A freestanding sheet of Bi2OS2 (P4/nmm) (layer count 2) was studied in optB88-vdW, where its calculated smallest direct gap equals 0.698 eV. When bulk Bi2OS2 (tetragonal layered, CeOBiS2 type, P4/nmm) is measured, the band gap is 0.99 eV (powder, diffuse reflectance).
A (001) film of BaCl2 (about 9 Å thick) was studied in HSE, where its calculated smallest direct gap equals 6.485 eV.
Within LDA, ordered Ga0.5Al0.5N (P3m1) is found to have a calculated smallest direct gap of 2.731 eV.
BaCa2As2(100) (Cmc21) (4.6-Å-thick slab) was studied in HSE06@PBE, where its calculated smallest direct gap equals 1.269 eV.